| compound | space group | case | theory | remark | result | lab value |
|---|---|---|---|---|---|---|
| KMgSb | P4/nmm, No. 129 | - | r2SCAN+rVV10 | - | volume 31.3 Å³ per atom | volume = 31.65 Å³/atom (diffraction) |
| Li2BaBi2 | I4/mmm | - | HSEsol | - | net magnetic moment 0.00 μB per atom | - |
| CuAl2O4 | I41/amd | - | r2SCAN+U | - | largest atomic moment 0.75 μB; magnetisation 0.00 T; lead of parallel spins over the best other order -4 meV per magnetic atom | - |
| Ta2Cr2C3 | C2/m | (201) surface | r²SCAN | - | work function 3.87 eV | - |
| FeRh6Al3 | P21/m | (10-2) surface | RPBE | on (10−2), C next to Rh, O to Al and Rh | energy of CO2's fragments side by side in RPBE -0.49 eV | - |
| wurtzite BeO | P63mc | - | r²SCAN | - | volume 6.8 Å³ per atom | volume = 6.90 Å³/atom (diffraction) |
| InIrO₄ | P2₁/c, No. 14 | (111̄)-oriented surface | r²SCAN | - | adsorption energy of H2O by r2SCAN -0.93 eV | - |
| β-Sr2SiO4 | P21/c | - | HSE06 | - | calculated least direct gap 6.37 eV | - |
| BaNb₇O₉ | P4/mmm, No. 123 | - | r²SCAN | - | calculated band gap 0.00 eV | - |
| LuMn₆Al₆ | Imm2, No. 44 | - | r²SCAN | - | volume 15.3 Å³ per atom | - |
| LaIr2Ge2 | P4/nmm | - | r²SCAN | - | shear modulus 58 GPa; Young's modulus 154 GPa | - |
| wurtzite indium(III) nitride | - | - | r2SCAN+rVV10 | - | elongation of the equilibrium shape 1.21; flatness of the equilibrium shape 1; share of the equilibrium shape on its main form of face 37 %; mean surface energy of the equilibrium shape 1.813 J/m²; formation energy of a 5 nm particle 0.073 eV per atom; sphericity of the equilibrium shape 0.94 | - |
| calcium orthogermanate | I4₁/acd, No. 142 | - | DD-r2SCANH with spin-orbit coupling | - | excess of the least direct gap over the band gap by DD-r2SCANH 0.22 eV | - |
| In₃₁RuTe₁₆S₃₂ | Cm, No. 8 | (001)-oriented surface | r2SCAN+rVV10 | may be polar | surface energy 0.54 J/m² | - |
| ZnGaAsS | R3m, No. 160 | - | a search for surface states (r2SCAN) | - | calculated reach of empty surface states into the gap 0.00 eV; calculated reach of filled surface states into the gap 0.00 eV; calculated part of the gap that surface states fill 0.00 eV | - |
| Ti₆ZnSb | Pm3̄, No. 200 | (321)-oriented surface | r²SCAN | - | work function 3.62 eV | - |
| Ta4GaB | P4/nbm | (332) surface | r²SCAN | - | surface energy 2.92 J/m² | - |
| Sr₂MgAg₂ | C2/c, No. 15 | - | r²SCAN | - | net magnetic moment 0.00 μB per atom | - |
| ScAlCO | R-3m | - | G₀W₀@r2SCAN | - | calculated band gap by G0W0 1.54 eV | - |
| yttrium orthoaluminate | Pnma, No. 62 | - | PBEsol ΔSCF, scaled to measurement | - | energy of Ce³⁺'s lowest 4f-5d absorption 4.13 eV; energy of Ce³⁺'s 5d-4f emission 3.63 eV | - |
| Li₃Zn₃Ge₆O₁₆ | P2₁, No. 4 | - | r²SCAN | - | volume 10.1 Å³ per atom | - |
| Rh₃SnTe₅ | P2/m, No. 10 | - | r²SCAN | - | volume 23.6 Å³ per atom | - |
| Y₂PdIn | Fm3̄m, No. 225 | (110)-oriented surface | r²SCAN | - | work function 3.47 eV | - |
| In₂₄As₇PO₅₆ | C2, No. 5 | - | HSE06 | - | calculated band gap 2.53 eV | - |
| SrInGeH | P3m1, No. 156 | - | r2SCAN+rVV10 | - | bulk modulus 47 GPa | - |
| Th₂Al₃Si₄ | Cmce, No. 64 | - | r²SCAN | - | formation energy -0.37 eV per atom | - |
| Na₈Li₉Fe₄O₁₆ | P1, No. 1 | - | r2SCAN+U | - | net magnetic moment 0.00 μB per atom | - |
| ErIrP | Pnma, No. 62 | - | the RPA on formation and cohesion (on r2SCAN's orbitals) | - | formation energy by the RPA -1.19 eV per atom | - |
| Zr₂MnFe₃ | R3̄m, No. 166 | neutral vacancy on the iron sublattice | r²SCAN | - | change of the net moment by a vacancy -1.48 μB | - |
| Sc₂MgSi₂ | P4/mbm, No. 127 | (201)-oriented surface | r²SCAN | on (201), C next to Sc, H to Sc and Si | barrier to splitting adsorbed CH4 in r2SCAN 0.94 eV; barrier to splitting gaseous CH4 in r2SCAN 0.754 eV; transition-state energy for splitting CH4 in r2SCAN 0.75 eV | - |
| SrCd₂Sb₂ | P3̄m1, No. 164 | temperature: 300, doping: 20 | r2SCAN with spin-orbit coupling | - | conductivity mass with 10²⁰ electrons per cm³ at 300 K 0.19 mₑ; peak power factor with electrons at 300 K for 10 fs 6.0 μW/(cm K²); peak power factor with electrons at 300 K for 10 fs along the best axis 8.9 μW/(cm K²); conductivity mass with 10²⁰ holes per cm³ at 300 K 0.39 mₑ; peak power factor with holes at 300 K for 10 fs 4.5 μW/(cm K²); peak power factor with holes at 300 K for 10 fs along the best axis 5.3 μW/(cm K²) | - |
| GdNiGa3Ge | I4mm | (001) surface | r²SCAN | - | surface energy 0.97 J/m² | - |